Calculated properties

Q: What does DFT (PBE) give for soda ash (space group C2/m) (+1% (010) biaxial strain) (remark: doubtful)?
A: The hole effective mass (harmonic mean over directions) is 3.106 m0.

Task: estimate the DFT (PBE) result for Ga4Sb3Bi (space group P-4m2).
Answer: unit-cell edge length a 4.462 Å, c lattice constant 12.42 Å, mass density 5.729 g/cm3 and average nearest-neighbor distance ⟨dNN⟩ 2.711 Å

Task: estimate the DFT (PBEsol) result for Si2 Sn1 (space group I-4m2).
Answer: mass density 3.963 g/cm3, average nearest-neighbor distance ⟨dNN⟩ 2.487 Å, unit-cell edge length a 4.095 Å, c lattice constant 17.48 Å and avg. NN distance at the Sn site (4 neighbors) 2.567 Å

Q: What does PET-MAD-S 1.6 (machine-learned potential) give for half-Heusler TiNiSi (ε = +1.6% along [111], all other strain components zero)?
A: The elastic strain energy is 3.187 meV atom⁻¹ and the σ (uniaxial, tension positive) is 4.537 GPa.

Task: estimate the PBE+U result for Mn1 Nb1 O6 V1 (space group R3).
Answer: magnetic moment per atom 0.18 Bohr magnetons per atom

Q: What does DFT-LDA give for MnFeNi2P2 (space group Pmn21) (-2% uniaxial strain along [100])?
A: The magnetic moment per atom is 0.56 Bohr magnetons per atom.

Q: What does MACE-MPA-0 (machine-learned potential) give for ordered Cd0.25Zn0.75S (space group P3m1) (uniaxial [0001] strain of +0.8%)?
A: The volume per atom is 21.7 Å³/atom.

Task: estimate the PET-OMat-S (machine-learned potential) result for Al4 Ga1 N6 Sc1 (space group Cm).
Answer: volume per atom 11.4 Å³/atom

Task: estimate the PET-OMat-S (machine-learned potential) result for Co3 Cu5 Ru2 (space group P-6m2).
Answer: VRH shear modulus G 77.48 GPa, E_VRH 200.8 GPa, elastic stiffness c11 286.7 GPa, elastic stiffness c12 117.3 GPa, elastic stiffness c13 95.49 GPa and elastic stiffness c33 287.9 GPa

Task: estimate the PBE0 result for Al1 Cl6 Cs2 Cu1 (space group P-3m1).
Answer: calculated direct band gap 4.874 eV

Task: estimate the r2SCAN meta-GGA result for C40 tantalum disilicide (space group P6_422) (uniaxial [1-100] strain of +1.5%).
Answer: unit-cell edge length a 4.834 Å, c lattice constant 6.542 Å, mass density 9.001 g/cm3, average nearest-neighbor distance ⟨dNN⟩ 2.567 Å, shortest Ta–X distance (X in the first shell) 2.601 Å and distance from Ta to its farthest first-shell neighbor 2.878 Å
When unstrained TaSi2 (CrSi2 type, P6222) is measured, a = 4.773, c = 6.552 Å. When unstrained TaSi2 (hexagonal, P6222) is measured, the density is 9.14 g/cm³ (theoretical density).

Q: What does PBE+D3(BJ) give for As1 Li2 P1 Pb1 (space group P4mm) (remark: doubtful: it includes the strain energy of another functional's geometry)?
A: The enthalpy of formation is -0.12 eV/atom.

Q: What does optB88-vdW give for Co2 Ni2 Pd1 Pt3 (space group Pmm2) (-2% (100) biaxial strain)?
A: The magnetic moment per atom is 0.82 Bohr magnetons per atom.

Task: estimate the BLYP result for Mo1 N3 W2 (space group Amm2) (-3% (010) biaxial strain).
Answer: volume per atom 10.4 Å³/atom

Task: estimate the DFT (PBE) result for Mg1 Pb3 S4 (space group R-3m).
Answer: calculated band-gap energy 0.31 eV

Task: estimate the HSE06@PBE result for orthorhombic barium indate.
Answer: calculated direct band gap 2.253 eV
In the lab, it shows an optical gap of 2.94 eV (at an unstated temperature, by diffuse reflectance spectroscopy, on a polycrystal).